Calculated properties

With r2SCAN, we obtain for orthorhombic C1 N1 Ta1 W1 (Pmm2, No. 25) a density of 15.30 g/cm³, an energy above competing phases of 38 meV/atom, a cohesive energy of 7.81 eV/atom and a states at Fermi level of 0.08 per eV per atom.

With r2SCAN+U, we obtain for rhombohedral Cl4 Mg1 Ni1 (R-3m, No. 166) a volume of 22 Å³/atom.

With r2SCAN, we obtain for cubic Hf1 Mn3 Rh4 (Im-3m, No. 229) a formation energy of -0.7 eV/atom.

With r2SCAN+U, we obtain for orthorhombic Lu3 Ni1 O6 (Cmc2$_1$, No. 36) a net magnetic moment of 0.3 μB/atom.

Calculations on orthorhombic Be1 Mg1 Si1 (Pnma, No. 62) (spin polarization neglected) with r2SCAN yield a formation energy of 0.0 eV/atom.

Calculations on cubic Ba2 F6 Li1 Na1 (Fm-3m, No. 225) with HSE06 yield a computed least direct gap of 8.51 eV.

With PBE, we obtain for CaAu2 (Fd-3m) a formation energy of -0.6 eV/atom.

Calculations on Sr2GeSe4 (Ama2) with HSEsol yield a volume of 28 Å³/atom. As measured, it has a volume of 28.70 Å³/atom (diffraction).